{"compound": "SnSi3Ge6", "space_group": "Cm", "system": "at 8 gigapascals", "method": "HSE", "calculated lowest direct bandgap [eV]": 1.005}
{"compound": "Ba2ZnO3", "space_group": "Pnma", "system": "on the lattice of Sr2ZnO3", "method": "GW (G0W0 from r2SCAN)", "calculated lowest direct bandgap [eV]": 4.306}
{"compound": "Cu2ZnCdV2O8", "space_group": "C2/m", "system": "+4.5% biaxial strain in the (001) plane", "method": "HSE", "calculated lowest direct bandgap [eV]": 2.847}
{"compound": "β-PbO", "space_group": "Pbcm", "system": "+1% biaxial strain in the (100) plane, other dimensions held", "method": "GLLB-SC", "calculated lowest direct bandgap [eV]": 4.139, "experiment": "unstrained PbO (P4/nmm): smallest direct gap 2.84 eV (300 K, optical absorption)"}
{"compound": "InAl2N3", "space_group": "P-3m1", "system": "+0.8% uniaxial strain along [11-20]", "method": "HSE12", "calculated lowest direct bandgap [eV]": 4.566}
{"compound": "SrCa4CdS6", "space_group": "C2/m", "system": "same cell size and shape as SrCa4CdSe6", "method": "HISS+SOC", "calculated lowest direct bandgap [eV]": 3.681}
{"compound": "Cd2Zn3Te5", "space_group": "I-4m2", "system": "[100], [001] shear strain component = +3.6%", "method": "M05", "calculated lowest direct bandgap [eV]": 2.486, "experiment": "Cd0.4Zn0.6Te (alloy, zincblende, F-43m): optical gap 1.7 eV (film, direct, thermally evaporated, annealed at 400 C in Ar, UV-VIS-NIR spectroscopy)"}
{"compound": "MgCd2HgS4", "space_group": "Pm", "system": "+2.4% uniaxial strain along [001]", "method": "DFT-LDA", "calculated lowest direct bandgap [eV]": 0.843}